Crystal; Space group; Functional; Result; experiment
Fe3TiSb2(PO4)6; P1, no. 1; HSE06; computed energy band gap 1.0 eV; -
C12H18CdN10O10P2; P-1, no. 2; HSE06; computed energy band gap 4.3 eV; -
pyrochlore Yb2Ti2O7; -; r2SCAN; bulk elastic modulus 203 GPa; bulk modulus = 219 GPa (high-pressure X-ray diffraction)
Y3Cu5; Cmcm, no. 63; r2SCAN; "4d orbital population per Y atom (occupied states) 2.2; centroid of the occupied Y 4d PDOS (EF = 0) -2.18 eV; 3d orbital population per Cu atom (occupied states) 9.7; centroid of the occupied Cu 3d PDOS (EF = 0) -3.29 eV"; -
antiperovskite MgNi3C; -; r2SCAN; "average atomic basin volume of magnesium from Bader analysis 5.3 Å3; average atomic basin volume of nickel from Bader analysis 13.5 Å3; average atomic basin volume of carbon from Bader analysis 8.4 Å3"; -
Sr3In3Al2; Cmcm, no. 63; r2SCAN; volume 29 Å³ per atom; -
C18H20N2; P21/c; r2SCAN+rVV10; "average atomic basin volume of carbon from Bader analysis 10.2 Å3; average atomic basin volume of hydrogen from Bader analysis 6.3 Å3; average atomic basin volume of nitrogen from Bader analysis 15.4 Å3"; -
C5H3AgO3; P21/c; r2SCAN+rVV10 shifted to the HSE06 gap; "lowest photon energy with direct absorption coefficient α_dir ≥ 1 μm⁻¹ 4.23 eV; computed energy difference ΔE (absorption onset minus band gap) 0.30 eV; lowest photon energy with direct absorption coefficient α_dir ≥ 10 μm⁻¹ 4.78 eV; coefficient of direct absorption for 589 nm light 0.00 per μm; photovoltaic efficiency limit of a 0.5 μm film from direct optical transitions 0.0 %"; -